RPBE predicts that tetragonal LaPd2Ge2 (I4/mmm) has a density of states N(E) averaged over approximately E_F ± 0.4 eV of 0.571 states/eV per atom.
DFT (LDA) predicts that monoclinic Mg2CdHg2S2Te3 (Cm) has a crystallographic density D_x of 5.868 g/cm^3, a mean nearest-neighbour (NN) spacing of 2.586 Å, an a of 22.65 Å, a cell parameter along the b axis of 4.350 Å, a c lattice constant of 6.002 Å and a conventional-cell β of 105.0 °.
DFT-r2SCAN gives monoclinic Ge3C (P2/m) a density of states N(E) averaged over approximately E_F ± 0.4 eV of 0.148 states/eV per atom.
DFT-PBEsol gives a (0001) film of Te (about 14 Å thick, with S for the outermost Te) a density of states N(E) averaged over approximately E_F ± 0.2 eV of 0.312 states/eV per atom.
DFT-PBEsol predicts that hexagonal close-packed Tc has an atomic volume of 14 Å3/atom. Measurements on it find a volume of 14.30 Å³/atom (diffraction).
DFT-PBEsol predicts that orthorhombic TaNbC2 (Pmm2) has a density of states N(E) averaged over approximately E_F ± 0.4 eV of 0.740 states/eV per atom.
DFT-PBEsol gives orthorhombic Pt2NiAgAl4 (Amm2) a calculated band-gap energy of 0.0 eV.
DFT-r2SCAN gives neutral interstitial copper in InP (32-atom cell, P-rich) an E_f of 2.0 eV.